DFT results

HSEsol predicts that a nanosheet of germanium carbide (GeC) (uniaxially strained by +1.6% along a shortest lattice vector) has a calculated smallest valence-to-conduction band gap at the same k-point of 2.805 eV. GGA-PBEsol predicts that InGaN2 in R-3m has a calculated smallest valence-to-conduction band gap at the same k-point of 0.625 eV. Measurements on In0.5Ga0.5N (alloy, wurtzite, P63mc) find a band gap of 1.75 eV (film, 295 K, optical absorption). HSE06@PBE gives a nanosheet of ordered PbS0.5Se0.5 (+2% equibiaxial in-plane strain) a calculated smallest valence-to-conduction band gap at the same k-point of 1.862 eV. LDA predicts that GaAlPSb in Pmm2 (biaxially strained by -2% in the (010) plane) has a calculated smallest valence-to-conduction band gap at the same k-point of 0.349 eV. HSE06@PBE gives BaLaGaO4 in I4mm (uniaxially strained by -3% along [001]) a calculated smallest valence-to-conduction band gap at the same k-point of 5.154 eV. GLLB-SC gives rock-salt PbTe in Fm-3m (+2.4% uniaxial strain along [001]) a calculated smallest valence-to-conduction band gap at the same k-point of 1.379 eV. Experiment gives unstrained PbTe (rocksalt, Fm-3m) a smallest direct gap of 0.32 eV (300 K). GGA-PBE gives rutile SnO2 in P42/mnm a calculated smallest valence-to-conduction band gap at the same k-point of 0.792 eV. Experimentally, it has a band gap of 3.6 eV (tetragonal). HSE06@PBE predicts that berlinite aluminium orthophosphate (biaxially strained by -1% in the (0001) plane) has a calculated smallest valence-to-conduction band gap at the same k-point of 7.500 eV. LDA gives InGaAlN3 in P3m1 a calculated smallest valence-to-conduction band gap at the same k-point of 0.931 eV. revPBE+D3(BJ) gives Mg5Cd2O7 in I4/mmm a calculated smallest valence-to-conduction band gap at the same k-point of 2.478 eV. WC gives a nanosheet of dibismuth triselenide (Bi2Se3) a calculated smallest valence-to-conduction band gap at the same k-point of 1.220 eV. HSE06@PBE predicts that PbAl2ZrO6 in P4/mmm (using the BaAl2ZrO6 cell parameters) has a calculated smallest valence-to-conduction band gap at the same k-point of 4.167 eV.